First-principles data

orthorhombic NaTaO3 in Pnma, -1% uniaxial strain along [001]
functional: PET-OMat-S (machine-learned potential)
strain energy E_s: 0.733 meV per atom
applied uniaxial stress (σ > 0 for tension): -1.976 GPa

rock-salt ILi
functional: GGA-PBEsol
cell volume per atom: 25.7 A^3/atom
measured: volume 27.00 Å³/atom (diffraction)

AlB3N4 in Pmm2, at 3 GPa
functional: GFN1-xTB (tight binding)
cell volume per atom: 9.8 A^3/atom

InGaN2 (indium gallium nitride) in Cm, under uniaxial strain of -0.5% in the [001] direction
functional: GGA-PBEsol
strain energy E_s: 0.204 meV per atom
applied uniaxial stress (σ > 0 for tension): -0.897 GPa

wurtzite CdSe in P6_3mc, under biaxial strain of +2.4% in the (0001) plane
functional: PET-OMAD-S (machine-learned potential)
remark: without LO-TO splitting
highest phonon wavenumber at q = 0 (without LO–TO splitting): 181 1/cm

cubic GeSe, at 4.5 gigapascals
functional: GGA-PBEsol
cell volume per atom: 20.2 A^3/atom
measured: GeSe (Pnma) at ambient pressure: volume 22.57 Å³/atom (diffraction)

tetragonal WSi2 in I4/mmm
functional: r²SCAN
cell volume per atom: 13.4 A^3/atom
measured: volume 13.48 Å³/atom (diffraction)

YCo5 in P6/mmm, +0.75% biaxial strain in the (0001) plane
functional: GGA-PBE
magnetic moment per atom: 1.17 μ_B/atom
measured: unstrained YCo5 (CaCu5 type, P6/mmm): saturation moment per atom 1.39 μB (4.2 K)

marcasite FeS2, under biaxial strain of -2% in the (001) plane
functional: r²SCAN
remark: doubtful
conduction-band effective mass: 0.99 m_e

In4S2SeTe in R3m, under +1.12% shear between [1-100] and [0001]
functional: PBE+D3(BJ)
calculated E_gap: 0.24 eV

Be in P6_3/mmc
functional: r²SCAN
elastic stiffness constant C33: 397.3 GPa
elastic stiffness constant C44: 176.5 GPa
Poisson's ratio ν_H in the Hill approximation: 0.042
polycrystalline longitudinal sound velocity: 13.48 km/s
isotropic aggregate V_S: 9.317 km/s
Debye temperature from elastic wave velocities: 1514 K
measured: C33 336.4 GPa (single crystal, 298 K, adiabatic), C44 162.5 GPa (hcp, single crystal, 298 K), Poisson's ratio 0.05 (isotropic), longitudinal speed of sound 12900 m/s (typical value), transverse speed of sound 8.9 km/s, Debye temperature 1031 K (hcp, 298 K, calorimetric)

Co2WCrO8 in P2
functional: GGA-PBE
formation energy per atom: -1.57 eV per atom

Sc3GaAs4 (scandium gallium arsenide) in P3m1
functional: GGA-PBEsol
elastic stiffness constant C44: 15.80 GPa
Poisson's ratio ν_H in the Hill approximation: 0.434

Ti-Ir-Co compound Ti4Ir7Co in C2/m
functional: GGA-PBEsol
cell volume per atom: 15.1 A^3/atom

Rh-Co compound RhCo in P4/mmm
functional: MACE-MPA-0 (machine-learned potential)
relative energy E_rel (reference: R-3m ordering): -13.73 meV per atom

GaP2Sb in P3m1
functional: HSE
calculated E_gap: 0.00 eV